Crystal; Symmetry; lab value; Theory; Formation energy from the elements [eV atom⁻¹]
SiS2F12; P-3; -; r2SCAN+rVV10; -2.3
LiSiC; P63/mmc; -; HSE06; -0.1
LiMo₂N₃; R3̄m, No. 166; -; PBEsol; -0.7
Tc₅Ge₂As₂; C2/m, No. 12; -; PBEsol; -0.2
LiTlMg₆O₈; Fm3̄m, No. 225; -; r²SCAN; -2.5
BaZn3S4; I-42m; -; r²SCAN; -1.2
columbite-type NiV2O6; Pbcn; -; r2SCAN+U; -2.1
Ca2Nb2O7; Cc; Ca2Nb2O7 (P21): formation enthalpy -3346 kJ/mol, or -3.153 eV/atom (298.15 K); r2SCANh; -3.2